DFT results

r2SCAN+SOC predicts that SiSn (#199) (remark: doubtful: it includes the strain energy of another functional's geometry) has a ΔE$_{f}$ of 0.38 eV per atom.
HSE06 predicts that K$_{4}$OBr$_{2}$ (#139) has an average volume per atom of 31.9 Å^3/atom. Experiment gives K4OBr2 (I4/mmm) a volume of 31.25 Å³/atom (diffraction).
r2SCAN predicts that a KScS$_{2}$(11-20) slab (#166) (3.8 Å thick film) has a surface energy σ of 0.43 J/m².
PBEsol+D3(BJ) predicts that CaHI (P4/nmm) (remark: doubtful: the result may owe much to the strain of another method's geometry) has a calculated band-gap energy of 3.30 eV.
rev-vdW-DF2 predicts that Pt$_{16}$ZrSn$_{15}$ (#187) has a DOS near E$_{F}$ (about ±0.4 eV) of 0.389 states/eV per atom.
HSE06 predicts that a TiTaAlN(11-20) slab (#187) (6.0 Å thick film) (remark: doubtful: it includes the strain energy of another functional's geometry) has a surface energy σ of 2.38 J/m².
BEEF-vdW gives the V$_{\mathrm{O}}$[0] defect in Sr$_{2}$TiTaO$_{6}$ (#225) (supercell size: 30 atoms, reference: pure elements) (remark: doubtful: it includes the strain energy of another functional's geometry) a formation energy of 6.39 eV.
r2SCAN+SOC predicts that the Li$_{\mathrm{Mg}}$ defect in MgPtGa$_{3}$ (#107) (with 11.1% lithium) has a DOS near E$_{F}$ (about ±0.4 eV) of 0.320 states/eV per atom.
rVV10 gives AgGaP$_{2}$S$_{6}$ (#5) a CBM effective mass of 0.30 m_0.
PBEsol gives Pd(Ni) in Fe2PtNiN (No. 123) (substitution level 1/6) a substitution energy E$_{sub}$ of 0.80 eV.
PET-MAD-S 1.6+D3(BJ) (machine-learned potential) predicts that BeZnTe$_{2}$ (#26) has a bulk modulus of 52 GPa.
PBEsol gives the V$_{\mathrm{C}}$[0] defect in Hf$_{4}$CN$_{3}$ (#123) (supercell size: 32 atoms, reference: pure elements) a formation energy of 1.74 eV.
HSE06 gives a neutral Au-on-Ni antisite in MgNiAu6 (P4/mmm) (32-atom cell, from the pure elements) (remark: doubtful: it includes the strain energy of another functional's geometry) a formation energy of -0.49 eV.
r2SCAN gives a Pd$_{4}$Cu$_{5}$(110) slab (#139) (22.6 Å thick film) a vacuum work function of 4.76 eV.
PBEsol predicts that a neutral Sb-on-Ga antisite (5-fold site) in Sr2Pt4Ga3Sb (P-4m2) (30-atom cell, from the pure elements) has a formation energy of 0.24 eV.
vdW-DF3-opt2 predicts that the Ti$_{\mathrm{Ru}}$[0] defect in Ti$_{3}$Ru$_{2}$Cu (#123) (supercell size: 24 atoms, reference: pure elements) (remark: doubtful: it includes the strain energy of another functional's geometry) has a formation energy of 1.82 eV.